{"formula": "monoclinic Hf2S5SeTi", "sg": "Cm", "case": "sheet, 3 layers", "xc": "r2SCAN+rVV10", "computed minimum direct band gap [eV]": 0.706}
{"formula": "tetragonal Cd4Se5Sn", "sg": "I4/mmm", "case": "(100) face, 8.0 Å film", "xc": "DFT-PBEsol", "computed minimum direct band gap [eV]": 1.106}
{"formula": "monoclinic Cs3F6Ir", "sg": "C2/m", "case": "(010) face, 12.8 Å film", "xc": "DFT-HSE06", "computed minimum direct band gap [eV]": 3.444}
{"formula": "monoclinic Ba2Cd2Cu2S5", "sg": "C2/m", "case": "(100) face, 6.6 Å film", "experiment": "bulk Ba2Cd2Cu2S5 (C2/m): band gap 2.21 eV (UV-vis diffuse reflectance)", "xc": "DFT-r2SCAN", "computed minimum direct band gap [eV]": 1.414}
{"formula": "monoclinic Cd3Hg2S3Se2", "sg": "C2", "case": "(100) face, 18.8 Å film", "xc": "DFT-HSE06", "computed minimum direct band gap [eV]": 1.589}
{"formula": "cubic Cl6Fr2InSc", "sg": "Fm-3m", "case": "(110) face, 11.6 Å film", "xc": "HSEsol", "computed minimum direct band gap [eV]": 3.470}
{"formula": "tetragonal AgFPbSe", "sg": "P4/nmm", "case": "(101) face, 11.2 Å film", "xc": "HISS", "computed minimum direct band gap [eV]": 2.100}
{"formula": "rhombohedral CdGaSbSe", "sg": "R3m", "case": "(11-20) face, 6.5 Å film", "xc": "DFT-PBEsol", "computed minimum direct band gap [eV]": 1.041}